Calculated properties

When MgTi2O5 (Cmcm) is measured, a = 3.745, b = 9.728, c = 9.99 Å (diffraction, on the paper's own axes). Calculations on pseudobrookite magnesium dititanate with RPBE yield a lattice constant a of 3.772 Å, a lattice constant b of 9.903 Å and a lattice constant c of 10.237 Å. When ZnBr2 (I41/acd) is measured, the cohesive energy is 2.36 eV per atom (heats of formation). With r²SCAN, we obtain for zinc bromide (I4_1/acd, #142) a cohesive energy of 2.41 eV per atom. With AM05, we obtain for C15 HoRh2 a formation energy of -0.73 eV/atom. With B3LYP, we obtain for RbY(TeO3)2 (Pnma, #62) (on the r2SCAN structure) a computed band gap of 4.72 eV. In experiments on SrAl2O4 (P21), the formation enthalpy is -2325 kJ/mol (298 K, Barin's thermochemical tables). Calculations on monoclinic strontium aluminate with optB88-vdW yield a formation energy of -3.36 eV/atom. Experimentally, KGaSnSe4 (β, monoclinic) has a band gap of 1.73 eV (composition K0.996Ga1.038Sn0.963Se4). With G₀W₀@HSE06, we obtain for KGaSnSe4 (I222, #23) (on the r2SCAN+rVV10 structure) a computed band gap of 3.48 eV. In experiments on LaRu2 (Fd-3m), a = 7.704 Å (powder, 293 K, X-ray diffraction). Calculations on C15 LaRu2 (Fd-3m) with optB86b-vdW yield a lattice constant a of 7.657 Å. Experimentally, LiBr (Fm-3m) has a refractive index of 1.784 (NaCl type, at 589 nm, 291 K). Calculations on B1 lithium bromide with r²SCAN0 (remark: of the electrons alone, at long wavelengths) yield a refractive index of 1.77 and a birefringence of 0.000. Measurements on SrZrO3 (Pnma) find a formation enthalpy of -1767.3 kJ/mol (298 K). With r²SCAN+D4, we obtain for strontium zirconate (Pnma, #62) a formation energy of -3.64 eV/atom. Calculations on ZrSnS3 (Pnma, #62) with B3LYP (remark: it relaxed far from the starting structure) yield a highest phonon at Γ with LO-TO splitting of 330 cm⁻¹. Calculations on beta-NbPt3 with HSE yield a formation energy of -0.79 eV/atom. In the lab, BiCuOSe (P4/nmm) shows an optical gap of 0.8 eV (at room temperature, by diffuse reflectance, on a powder). With DD-r²SCANH, we obtain for bismuth copper oxyselenide (P4/nmm, #129) (on the r2SCAN structure) (remark: without spin–orbit coupling, which may invert its bands) a computed band gap of 0.98 eV. Measurements on TlI (Pm-3m) find a = 4.18 Å (CsCl type). Calculations on CsCl-type thallium iodide with HSE yield a lattice constant a of 4.261 Å. As measured, CsGeB3O7 (Pna21) has a = 9.542, b = 9.823, c = 7.009 Å (293 K, diffraction, on the paper's own axes). With SCAN, we obtain for CsGeB3O7 (Pna2_1, #33) a lattice constant a of 9.573 Å, a lattice constant b of 9.792 Å and a lattice constant c of 7.002 Å. With vdW-DF-cx, we obtain for KAl3(SO4)2(OH)6 (R-3m) a computed least direct gap of 6.24 eV. In experiments on CeO2 (Fm-3m), the band gap is 3.2 eV (cubic). Calculations on ceria (CeO2) (on the r2SCAN structure) with HSE06, changed by as much as spin-orbit coupling changes the semilocal one yield a computed band gap of 3.45 eV. Measurements on Cu3VS4 (P-43m) find an optical gap of 1.3 eV (at an unstated temperature, by infrared absorption). With CAM-B3LYP, we obtain for sulvanite Cu3VS4 (P-43m, #215) (on the r2SCAN structure) a computed band gap of 4.85 eV. Measurements on VOCl (Pmmn) find a = 3.78, b = 3.3, c = 7.91 Å (orthorhombic layered oxyhalide (FeOCl type), on the paper's own axes). Calculations on vanadium(III) oxychloride (Pmmn, #59) with optB88-vdW yield a lattice constant a of 3.297 Å, a lattice constant b of 3.741 Å and a lattice constant c of 7.904 Å. In the lab, RbCl (Fm-3m) shows a band gap of 8.2 eV (rocksalt, 80 K, direct, Γ15(3/2)-Γ1 interband threshold, optical absorption). With DD-r²SCANH with spin-orbit coupling, we obtain for rock-salt RbCl (Fm-3m) (on the r2SCAN+rVV10 structure) a computed least direct gap of 8.67 eV. In the lab, BaO (Fm-3m) shows a shear modulus of 36 GPa (298 K), a Poisson's ratio of 0.256 (rock salt, single crystal, 298 K, Hill average from single-crystal constants, ultrasonic pulse), a C11 of 122 GPa (cubic, single crystal, 298 K) and a C12 of 50 GPa. With PBE0, we obtain for rock-salt barium oxide an isotropic shear modulus of 37.8 GPa, an isotropic Young's modulus of 97.2 GPa, an isotropic Poisson's ratio of 0.287, an elastic constant C11 of 127 GPa, an elastic constant C12 of 50.2 GPa and an elastic constant C13 of 50.2 GPa. With GGA-PBE, we obtain for Na2CdGe2Se6 (Cc, #9) a formation energy of -0.61 eV/atom. Calculations on ScSI (Pmmn) with HSEsol yield a formation energy of -1.88 eV/atom. As measured, Nb (Im-3m) has a bulk modulus of 170 GPa (polycrystal, 293 K). Calculations on bcc niobium with vdW-DF2 yield a bulk modulus of 155 GPa. Experimentally, TmIn3 (Pm-3m) has a volume of 22.10 Å³/atom (diffraction). With GGA-PBE, we obtain for AuCu3-type TmIn3 a volume of 24.7 Å³/atom.